First-principles data

strontium cadmium antimonide SrCd₂Sb₂ (P3̄m1)
functional: PET-OMat-S (machine-learned potential)
E_form: -0.50 eV atom⁻¹

Bi4SeS5 (P21/m)
functional: PET-OMat-S (machine-learned potential)
E_form: -0.34 eV atom⁻¹

(112̄0)-oriented CuPt-ordered GaAlAs₂ surface (R3m), thickness t = 4.0 Å
functional: r²SCAN
surface energy per unit area: 0.63 J m⁻²

thallium lead iodide TlPbI₃ (Cmcm)
functional: PBEsol0
calculated largest energy gap near the Fermi level: 3.571 eV
calculated E_LUMO − E_HOMO: 3.571 eV
lab value: band gap 2.3 eV (indirect)

Nb2Mn, (0001) film, about 11 Å thick ({111} on the underlying cubic axes), with Ta for the outermost Nb
functional: GGA-PBEsol
DOS within ~0.2 eV of EF: 1.011 states/eV per atom

(101̄0)-oriented Al₆As₅P surface (P31m), thickness t = 18.1 Å
functional: GGA-PBE
⟨dNN⟩: 2.431 Å
vertical distance between the film's topmost and bottommost nuclei: 16.50 Å
closest atom–atom distance: 2.374 Å

In₃NAsSb (P3m1), neutral V_N, 24-site supercell, all Δμ = 0 relative to the elemental phases
functional: PBE+D3
remark: doubtful: it includes the strain energy of another functional's geometry
E_form: -0.83 eV

(010)-oriented Nb₃AsP₂ surface (Imm2), thickness t = 10.1 Å
functional: AM05
DOS within ~0.2 eV of EF: 0.614 states/eV per atom

alpha-alane (AlH₃)
functional: revPBE+D3(BJ)
remark: doubtful: it includes the strain energy of another functional's geometry
E_form: 0.02 eV atom⁻¹
lab value: formation enthalpy -11.4 kJ/mol (powder, calorimetry)

HfZrSe₂Te₂ (C2/m), free-standing 2D crystal, 2-layer
functional: PBE+D3(BJ)
work function Φ: 4.93 eV

Ga₄B₂Sb₅P (P1)
functional: LDA
Ga₂BP₃–Ga₂BSb₃ mixing energy (Cc endmembers as reference): 39.35 meV/atom

copper tin sulfide Cu₂SnS₃ (Cc), (010) slab, thickness t = 5.6 Å
functional: GGA-PBE
remark: doubtful: it includes the strain energy of another functional's geometry
surface energy per unit area: 0.37 J m⁻²

magnesium zinc selenide MgZnSe₂, slab cut parallel to the (112̄0) plane, around 8 Å in thickness
functional: GGA-PBE
VBM depth below vacuum: 6.08 eV

6R-TaS₂ (R3m), Se_S (site 4 of 4), substitution level 1/16
functional: r2SCAN+rVV10
DOS within ~0.4 eV of EF: 0.461 states/eV per atom

rock-salt LiCl (Fm-3m)
functional: PBE+D3
calculated electronic band gap: 6.51 eV
lab value: band gap 9.5 eV (approximate, exciton absorption not clearly separated, optical absorption)

magnesium zirconium oxide MgZr₂O₅ (Cmcm), (001) slab, thickness t = 5.2 Å
functional: HSE06@PBE
calculated electronic band gap: 5.06 eV